DFT results

Crystal & Space group & System & Functional & Remark & Cell volume per atom [Å3/atom] & lab value \\
\hline
C$_{5}$Ge$_{3}$Si$_{4}$Sn$_{4}$ & P3m1 & external pressure of 6 GPa & DFT (LDA) & - & 15.5 & - \\
La2CdGe & Amm2 & - & PET-OMat-S (machine-learned potential) & - & 29.5 & - \\
titanium niobium aluminum carbide (Ti$_{3}$Nb$_{3}$Al$_{2}$C$_{4}$) & P3m1 & biaxial ε$_{∥}$ = +1%, (0001) plane & PET-OMAD-S (machine-learned potential) & - & 12.9 & - \\
TaTi3Se8 & P-3m1 & +3.6% biaxial strain in the (0001) plane & GFN1-xTB (tight binding) & doubtful: it relaxed to a cell whose proportions differ from the given one's by over 8% & 20.0 & - \\
Li-Mg-Pt-Sn compound LiMgPtSn & F$\bar{4}$3m & - & DFT (r2SCAN) & - & 16.8 & volume = 16.36 Å³/atom (diffraction) \\
Rh-Al compound RhAl$_{3}$ & P4/mmm & - & DFT-PBE & - & 15.3 & - \\
Rh-Co compound RhCo & P4/mmm & - & SevenNet-l3i5 (machine-learned potential) & - & 12.5 & - \\
cobalt triantimonide skutterudite & - & uniaxial strain ε = +1% along [111] & DFT-PBE & - & 23.8 & unstrained CoSb3 (Im-3): volume = 23.69 Å³/atom (diffraction) \\
AlAs$_{4}$B$_{3}$ & P$\bar{4}$3m & - & RPBE+D3 & - & 16.2 & - \\
AlAsGaN & P3m1 & - & rev-vdW-DF2 & - & 17.1 & - \\
tantalum tungsten oxide (TaWO$_{4}$) & Cmmm & - & DFT-PBE & - & 11.6 & - \\
strontium aluminum silicide (SrAl$_{2}$Si$_{2}$) & P$\bar{3}$m1 & - & rSCAN & - & 22.5 & - \\
tantalum disilicide (TaSi$_{2}$) & Cmcm & - & DFT-PBE & - & 15.2 & TaSi2 (P6422): volume = 14.47 Å³/atom (diffraction) \\
beta-divanadium nitride & P$\bar{3}$1m & - & DFT-PBE & - & 10.6 & - \\
C$_{4}$Si$_{4}$SnV & P3m1 & - & DFT-PBE & - & 13.1 & - \\
Cd2Zn2Se2TeS & P3m1 & - & optB88-vdW & - & 27.4 & - \\
sphalerite-type cadmium selenide & - & - & PET-MAD-S 1.6 (machine-learned potential) & - & 28.9 & CdSe (P63mc): volume = 28.05 Å³/atom (diffraction) \\
strontium vanadium tantalum oxide (Sr$_{2}$VTaO$_{6}$) & P4/mmm & - & PET-OMat-S (machine-learned potential) & - & 13.0 & - \\
niobium vanadium nitride (Nb$_{4}$VN$_{5}$) & I4/mmm & biaxial ε$_{∥}$ = +1%, (100) plane & MACE-MPA-0 (machine-learned potential) & - & 10.7 & - \\
ruthenium cobalt nickel silicide (RuCoNiSi$_{6}$) & Imm2 & biaxial ε$_{∥}$ = +0.5%, (001) plane & PET-OMat-S (machine-learned potential) & - & 13.9 & - \\
Cd2Zn2Se3Te & Cm & -4.5% biaxial strain in the (001) plane & Stillinger-Weber (force field) & - & 25.2 & - \\
tungsten trisulfide (WS$_{3}$) & P6/mmm & external pressure of 4 GPa & DFT-PBEsol & - & 26.0 & - \\
La-Ag-Pb compound La$_{5}$AgPb$_{3}$ & P6$_{3}$/mcm & biaxial ε$_{∥}$ = +1.6%, (10$\bar{1}$0) plane & DFT (r2SCAN) & - & 33.2 & - \\
anatase hafnia & - & - & MACE-MPA-0+D3(BJ) (machine-learned potential) & - & 14.1 & HfO2 (P21/c): volume = 11.53 Å³/atom (diffraction) \\